DFT results

Mg7Si4O14(OH)2 (C2); vdW-DF-cx; lattice constant a 10.251 Å; lattice constant b 11.655 Å; lattice constant c 5.694 Å; cell angle β 126.52 degrees
zircon-type ScPO4; r²SCAN; highest phonon at Γ with LO-TO splitting 1199 cm⁻¹
Mn5Si3O12 (Ia-3d); vdW-DF2; computed least direct gap 0.77 eV
orthorhombic YFeO3 (Pnma); PBE+U; computed band gap 2.10 eV [experiment: band gap = 2.6 eV (n-type)]
bcc Ba; r2SCAN+D3; longitudinal speed of sound 2.17 km/s; transverse speed of sound 1.31 km/s; Debye temperature 106 K [experiment: longitudinal speed of sound = 2.16 km/s, transverse speed of sound = 1.28 km/s, Debye temperature = 110 K (bcc)]
spinel Na2WO4; r2SCANh; static dielectric constant 5.6 [experiment: static permittivity = 5.7 (ceramic, microwave frequency, cold sintered, optimized sintering and heat treatment)]
YFe3 (R-3m); BEEF-vdW; volume 15.7 Å³/atom
UB4 (P4/mbm); BLYP; lattice constant a 7.111 Å; lattice constant c 4.029 Å [experiment: a = 7.066, c = 3.97 Å (tetragonal, X-ray diffraction)]
rock-salt RbBr (Fm-3m); rev-vdW-DF2 (remark: without LO-TO splitting); highest zone-center phonon 92 cm-1 [experiment: RbBr (Fm-3m): highest zone-centre phonon = 88 cm⁻¹ (film, far-infrared transmission)]
Ti2CS MAX phase; vdW-DF2; elastic constant C33 311 GPa; elastic constant C44 122 GPa; elastic constant C66 102 GPa
Bi2I4O13 (P2_12_12_1); rev-vdW-DF2; formation energy -0.70 eV/atom
Li2In2GeSe6 (Cc); r2SCAN+D3; volume 25.7 Å³/atom [experiment: volume = 25.68 Å³/atom (296 K, diffraction)]
monoclinic NiP2; MS2; lattice constant a 6.435 Å; lattice constant b 5.597 Å; lattice constant c 5.597 Å; cell angle β 120.53 degrees [experiment: a = 6.374, b = 5.616, c = 5.629 Å (single crystal, 100 K, single-crystal X-ray diffraction, on the paper's own axes)]
sursassite (Mn2Al3Si3O11(OH)3); PBE0; formation energy -2.53 eV/atom
tetragonal AgGaS2; r2SCAN+D3 (remark: of the electrons alone, at long wavelengths); refractive index 2.50; birefringence 0.0669 [experiment: refractive index = 2.4 (chalcopyrite), size of the birefringence = 0.053 (single crystal, negative (ne < no))]
B2 ZrCo (Pm-3m); B3LYP; spin moment of Zr 0.32 μB; spin moment of Co 1.69 μB
orthorhombic ZnSiN2 (Pna2_1); PBE0; lattice constant a 5.238 Å; lattice constant b 6.262 Å; lattice constant c 5.018 Å [experiment: a = 5.246, b = 6.28, c = 5.022 Å (powder XRD, on the paper's own axes)]
perovskite KMgF3 (Pm-3m); r2SCAN+rVV10; formation energy -3.62 eV/atom
Li2Mo2O5(SeO3)2 (Pmn2_1), at the r2SCAN geometry; HSE06; computed band gap 3.69 eV
hcp Zn (P6_3/mmc); optB88-vdW; lattice constant a 2.608 Å; lattice constant c 5.293 Å [experiment: a = 2.66, c = 4.94 Å (hexagonal)]
wadeite-type K2Si4O9; r2SCAN+D3; formation energy -2.91 eV/atom [experiment: K2Si4O9 (triclinic, P-1): formation enthalpy = -4315.8 kJ/mol, or -2.982 eV/atom (298 K)]
diopside (CaMgSi2O6) (C2/c); r²SCAN; elastic constant C44 84.2 GPa; elastic constant C66 78.0 GPa
NaBaP3O9 (P212121); LAK; volume 14.0 Å³/atom [experiment: volume = 14.02 Å³/atom (diffraction)]
Tl6SI4 (P4/mnc); r²SCAN; formation energy -0.69 eV/atom [experiment: formation enthalpy = -595 kJ/mol (at 298 K, by electromotive force measurements)]
CeRhIn5 (P4/mmm); HSE06; spin moment of Ce 1.00 μB [experiment: ordered moment = 0.59 μB (tetragonal HoCoGa5-type, single crystal, for Ce, neutron diffraction refinement)]
Cs2CdGe3S8 (P2_12_12_1); r2SCAN+D3; computed band gap 2.74 eV [experiment: band gap = 3.38 eV (orthorhombic)]
chalcopyrite ZnSnP2 (I-42d); rev-vdW-DF2; isotropic shear modulus 38.9 GPa; isotropic Young's modulus 97.8 GPa; isotropic Poisson's ratio 0.258; elastic constant C11 101 GPa; elastic constant C12 50.6 GPa; elastic constant C13 50.0 GPa
rock-salt RbI, lattice parameters and atomic positions from r2SCAN+rVV10; G0W0 from PBE; computed band gap 6.20 eV [experiment: band gap = 6.37 eV]
hexagonal VB2; r2SCAN+rVV10; cohesive energy 6.63 eV per atom [experiment: cohesive energy = 438.2 kcal/mol (derived from formation enthalpy at 298 K)]
CsCuZrS3 (Cmcm); PBE; lattice constant a 3.804 Å; lattice constant b 15.655 Å; lattice constant c 9.866 Å [experiment: a = 3.781 Å (single crystal, 293 K, single-crystal X-ray diffraction, on the paper's own axes)]
rutile OsO2; vdW-DF-cx; lattice constant a 4.463 Å; lattice constant c 3.200 Å [experiment: a = 4.503, c = 3.184 Å (rutile type)]
Bi4Si3O12 (I-43d); HSE06+D3; lattice constant a 10.202 Å [experiment: a = 10.3 Å (eulytite, neutron diffraction)]